With DFT (PBE), we obtain for CuAl2-type iron digermanide an a-axis length of 5.917 Å and a length of lattice vector c of 4.940 Å. Experimentally, FeGe2 (I4/mcm) has a = 5.911, c = 5.001 Å (C16 type).
With optB88-vdW, we obtain for rhombohedral CsGeCl3 (R3m) an a-axis length of 7.572 Å and a length of lattice vector c of 9.391 Å.
Calculations on huntite-type YAB with revPBE+D3 yield an a-axis length of 9.335 Å and a length of lattice vector c of 7.240 Å. Experimentally, it has a = 9.295 Å.
Calculations on cubic spinel cadmium indate with r2SCAN meta-GGA yield an a-axis length of 9.201 Å. As measured, it has a = 9.167 Å (spinel).
With r2SCAN meta-GGA, we obtain for Eu2ZnGe2OS6 (P-421m) an a-axis length of 9.369 Å and a length of lattice vector c of 6.147 Å. When it is measured, a = 9.397, c = 6.159 Å (powder XRD).
Calculations on CePO4 (P21/c) with r²SCAN+D3 yield an a-axis length of 6.457 Å, a unit cell dimension b of 7.019 Å, a length of lattice vector c of 8.195 Å and a lattice parameter β of 126.40 °. Measurements on CePO4 (P21/c) find b = 7.025 Å (powder X-ray diffraction, on the paper's own axes).
With HSE06+D3, we obtain for orthorhombic CsPbBr3 (Pnma) an a-axis length of 8.362 Å, a unit cell dimension b of 11.672 Å and a length of lattice vector c of 7.901 Å. In experiments on it, a = 5.874 Å (perovskite, on the paper's own axes).
With DFT (PBEsol), we obtain for KSbSe2 (P-1) an a-axis length of 6.427 Å, a unit cell dimension b of 6.366 Å, a lattice angle α of 98.47 °, a lattice parameter β of 99.76 ° and a lattice angle γ of 102.01 °.
With DFT (PBE), we obtain for Ce7Ni3 (P63mc) an a-axis length of 9.561 Å and a length of lattice vector c of 5.988 Å.
With vdW-DF-cx, we obtain for Heusler Fe2MnSi an a-axis length of 5.536 Å. As measured, it has a = 5.663 Å (L2_1 full Heusler, 300 K, powder XRD).
With HSEsol, we obtain for rock-salt LaS (Fm-3m) an a-axis length of 5.812 Å. Experiment gives it a = 5.854 Å.
Calculations on paraelectric antimony sulfoiodide with BEEF-vdW yield an a-axis length of 9.138 Å, a unit cell dimension b of 4.164 Å and a length of lattice vector c of 10.931 Å. When SbSI (Pnma) is measured, a = 8.49, b = 4.16, c = 10.1 Å (diffraction, on the paper's own axes).
With r²SCAN+D4, we obtain for cobalt(II) bromide (CoBr2) (P-3m1) an a-axis length of 3.729 Å and a length of lattice vector c of 6.138 Å. Experimentally, it has a = 3.728 Å (CdI2 type).
Calculations on orthorhombic GeS2 (Fdd2) with DFT-LDA yield an a-axis length of 11.645 Å, a unit cell dimension b of 22.194 Å and a length of lattice vector c of 6.670 Å. In experiments on it, a = 11.66, b = 22.34, c = 6.86 Å (diffraction, on the paper's own axes).
With BLYP, we obtain for hP12-tungsten diboride (P63/mmc) an a-axis length of 3.038 Å and a length of lattice vector c of 14.277 Å. In experiments on it, a = 2.986, c = 13.887 Å (polycrystal, Guinier X-ray powder diffraction).
With vdW-DF3-opt2, we obtain for rhombohedral antimony triiodide (R-3) an a-axis length of 7.406 Å and a length of lattice vector c of 20.457 Å. As measured, SbI3 (R-3) has a = 7.48 Å (BiI3 type).
Calculations on rhombohedral chromium tribromide with vdW-DF-cx yield an a-axis length of 6.299 Å and a length of lattice vector c of 18.304 Å. In experiments on it, a = 6.29, c = 18.3 Å (DO5).
Calculations on Pb3Bi(PO4)3 (Cc) with DFT (PBEsol) yield an a-axis length of 10.404 Å, a unit cell dimension b of 14.690 Å and a lattice parameter β of 125.24 °.
With DFT-LDA, we obtain for platinum diselenide (PtSe2) (P-3m1) an a-axis length of 3.742 Å and a length of lattice vector c of 4.767 Å. In experiments on it, a = 3.724, c = 5.062 Å (trigonal, C6).
Calculations on B33 ZrNi (Cmcm) with BEEF-vdW yield an a-axis length of 3.303 Å, a unit cell dimension b of 10.016 Å and a length of lattice vector c of 4.102 Å. Measurements on ZrNi (Cmcm) find a = 3.268, b = 9.937, c = 4.101 Å (diffraction, on the paper's own axes).
With revPBE+D3, we obtain for SrGa2O4 (P21/c) an a-axis length of 8.377 Å, a unit cell dimension b of 9.050 Å, a length of lattice vector c of 10.792 Å and a lattice parameter β of 94.03 °.
With revPBE, we obtain for γ-CuBr (F-43m) an a-axis length of 5.807 Å. When it is measured, a = 5.69 Å (γ, 298 K).
With HSEsol, we obtain for titanite-type CaSi2O5 an a-axis length of 6.311 Å, a unit cell dimension b of 8.333 Å, a length of lattice vector c of 6.531 Å and a lattice parameter β of 113.46 °. Measurements on it find a = 6.342 Å (single crystal, single-crystal X-ray diffraction at room pressure, on the paper's own axes).
Calculations on cubic Laves phase CePt2 with r²SCAN+D3 yield an a-axis length of 7.718 Å. When CePt2 (Fd-3m) is measured, a = 7.73 Å (MgCu2 type (C15), X-ray diffraction).